* Ti$_3$Ni$_2$Pt$_2$As$_4$ (space group #6): r²SCAN mean atomic volume 15.6 Å³/atom
* MnFe2CuN (space group P4/mmm): r²SCAN mean atomic volume 11.3 Å³/atom
* Ca$_2$ZrPt$_4$Ga$_3$ (space group #115): r²SCAN mean atomic volume 19.4 Å³/atom
* CaRuIrP2 (space group I-4m2): r²SCAN mean atomic volume 15.9 Å³/atom
* La3Pt2B2N3 (space group I4/mmm): r²SCAN mean atomic volume 15.3 Å³/atom
* SrPb$_2$Se$_3$ (space group #71): r2SCAN+rVV10 mean atomic volume 29.5 Å³/atom
* Tl$_2$CuCoF$_6$ (space group #139): r2SCAN+U mean atomic volume 14.1 Å³/atom
* Sr$_8$NiAg$_2$ (space group #12): r2SCAN+rVV10 mean atomic volume 43.0 Å³/atom
* VAsO$_2$ (space group #12): r2SCAN+U mean atomic volume 12.3 Å³/atom
* CuAl$_6$(PO$_4$)$_4$(OH)$_8$·4H$_2$O (space group #2): r²SCAN mean atomic volume 8.3 Å³/atom
* RbTl$_2$SmBr$_6$ (space group #146): r2SCAN+rVV10 mean atomic volume 38.5 Å³/atom
* NbVMoRu (space group #216): r²SCAN mean atomic volume 15.0 Å³/atom
* Na2TiSi4O11·2H2O (space group P4212): r²SCAN mean atomic volume 12.0 Å³/atom [lab value: volume = 12.13 Å³/atom (293 K, diffraction)]
* RuIr$_3$Ga$_4$ (space group #47): r²SCAN mean atomic volume 13.7 Å³/atom
* Ca$_4$PdCu (space group #15): r²SCAN mean atomic volume 29.1 Å³/atom
* Ta$_6$RuRh$_5$ (space group #71): r²SCAN mean atomic volume 15.6 Å³/atom
* ZrGeTe$_3$Se (space group #36): r2SCAN+rVV10 mean atomic volume 29.2 Å³/atom
* CaCu$_2$In$_4$ (space group #62): r²SCAN mean atomic volume 21.0 Å³/atom
* BiMnSe2Br (space group Pnma): r2SCAN+rVV10 mean atomic volume 25.5 Å³/atom
* Li2CaUSe4 (space group P2/m): r²SCAN mean atomic volume 23.8 Å³/atom
* Ca$_5$Au$_2$Ga (space group #140): r²SCAN mean atomic volume 28.2 Å³/atom
* KGa$_2$Cl$_7$ (space group #33): r2SCAN+rVV10 mean atomic volume 27.0 Å³/atom [lab value: volume = 28.30 Å³/atom (diffraction)]
* CoPS (space group Pmn21): r²SCAN mean atomic volume 13.4 Å³/atom
* Y$_4$IrInGe$_4$ (space group #12): r²SCAN mean atomic volume 21.5 Å³/atom